{"compound": "ordered InP0.5Sb0.5", "space_group": "P-4m2, tetragonal", "method": "PBE", "lattice constant a [Å]": 4.450, "lattice constant c [Å]": 6.308, "density [g/cm³]": 5.083, "mean distance to the nearest neighbour [Å]": 2.685}
{"compound": "yttrium trifluoride", "space_group": "Pnma, orthorhombic", "experiment": "a = 6.354, b = 6.854, c = 4.395 Å (diffraction, on the paper's own axes), density 5.069 g/cm³ (orthorhombic YF3 type, X-ray density, X-ray diffraction)", "method": "PBE", "lattice constant a [Å]": 6.203, "lattice constant b [Å]": 6.921, "lattice constant c [Å]": 4.790, "density [g/cm³]": 4.713, "mean distance to the nearest neighbour [Å]": 2.251}
{"compound": "ordered Hf0.5Zr0.5O2", "space_group": "P4/mmm, tetragonal", "method": "PBE", "lattice constant a [Å]": 3.603, "lattice constant c [Å]": 5.096, "density [g/cm³]": 8.378, "mean distance to the nearest neighbour [Å]": 2.202}
{"compound": "beta-CrPO4", "space_group": "Cmcm", "system": "-1.5% biaxial strain in the (001) plane", "experiment": "CrPO4 (Cmcm): a = 5.165, b = 7.75, c = 6.131 Å (on the paper's own axes)", "method": "r2SCAN", "remark": "not the ground state", "lattice constant a [Å]": 5.092, "lattice constant b [Å]": 7.659, "lattice constant c [Å]": 6.225, "density [g/cm³]": 4.021, "mean distance to the nearest neighbour [Å]": 1.594, "shortest distance from P to its first shell of neighbours [Å]": 1.501}
{"compound": "Fe3AlB", "space_group": "Pm-3m", "method": "PBEsol", "lattice constant a [Å]": 3.773, "density [g/cm³]": 6.349, "mean distance to the nearest neighbour [Å]": 2.043}
{"compound": "TaMo2CrN4", "space_group": "P3m1, trigonal", "system": "at 3 GPa", "method": "PBEsol", "remark": "doubtful", "lattice constant a [Å]": 2.831, "lattice constant c [Å]": 10.99, "density [g/cm³]": 10.47, "mean distance to the nearest neighbour [Å]": 2.117, "shortest distance from Mo to its first shell of neighbours [Å]": 2.125, "longest distance from Mo to its first shell of neighbours [Å]": 2.199}
{"compound": "SnGeSiO6", "space_group": "P2, monoclinic", "method": "PBE", "lattice constant a [Å]": 5.419, "lattice constant b [Å]": 6.055, "lattice constant c [Å]": 5.548, "density [g/cm³]": 3.272, "mean distance to the nearest neighbour [Å]": 1.711, "β of the conventional cell [°]": 118.4}
{"compound": "SnNbS2Se2", "space_group": "P3m1, trigonal", "system": "at 8 GPa", "method": "PBE+D3(BJ)", "lattice constant a [Å]": 3.407, "lattice constant c [Å]": 11.28, "density [g/cm³]": 6.349, "mean distance to the nearest neighbour [Å]": 2.544, "shortest distance from Nb to its first shell of neighbours [Å]": 2.449, "longest distance from Nb to its first shell of neighbours [Å]": 2.583}
{"compound": "BCTSe", "space_group": "Ama2, orthorhombic", "system": "-3% biaxial strain in the (001) plane", "experiment": "BaCu2SnSe4 (Ama2): a = 11.121, b = 11.237, c = 6.753 Å (298 K, diffraction, on the paper's own axes); unstrained BaCu2SnSe4 (orthorhombic, Ama2): density 5.501 g/cm³ (X-ray density)", "method": "PBE", "lattice constant a [Å]": 10.89, "lattice constant b [Å]": 11.11, "lattice constant c [Å]": 6.988, "density [g/cm³]": 5.492, "mean distance to the nearest neighbour [Å]": 2.579, "shortest distance from Sn to its first shell of neighbours [Å]": 2.588}
{"compound": "Sr2RuNbO6", "space_group": "I4/m, tetragonal", "system": "+0.75% biaxial strain in the (001) plane", "method": "PBEsol", "lattice constant a [Å]": 5.618, "lattice constant c [Å]": 7.909, "density [g/cm³]": 6.190, "mean distance to the nearest neighbour [Å]": 2.116, "shortest distance from Sr to its first shell of neighbours [Å]": 2.666, "longest distance from Sr to its first shell of neighbours [Å]": 2.946}
{"compound": "CuSeS", "space_group": "Pca2_1, orthorhombic", "system": "+1% biaxial strain in the (001) plane", "method": "PBE", "lattice constant a [Å]": 6.066, "lattice constant b [Å]": 6.078, "lattice constant c [Å]": 5.951, "density [g/cm³]": 5.286, "mean distance to the nearest neighbour [Å]": 2.294, "shortest distance from Se to its first shell of neighbours [Å]": 2.213}
{"compound": "copper(II) oxide", "space_group": "P4_2/mmc, tetragonal", "system": "+1.6% biaxial strain in the (001) plane", "experiment": "unstrained CuO (C2/c): density 6.35 g/cm³ (298 K)", "method": "r2SCAN", "lattice constant a [Å]": 2.945, "lattice constant c [Å]": 5.078, "density [g/cm³]": 5.999, "mean distance to the nearest neighbour [Å]": 1.944, "shortest distance from O to its first shell of neighbours [Å]": 1.944, "longest distance from O to its first shell of neighbours [Å]": 1.944}